With MACE-MPA-0 (machine-learned potential), we obtain for the Cl_Br defect in rock salt LiBr (sublattice concentration 1/16) a ΔE_sub of -0.44 eV.

With PBEsol, we obtain for ilmenite-type MgTiO3 a V/N of 10.2 A^3/atom. In experiments on it, the volume is 10.25 Å³/atom (diffraction).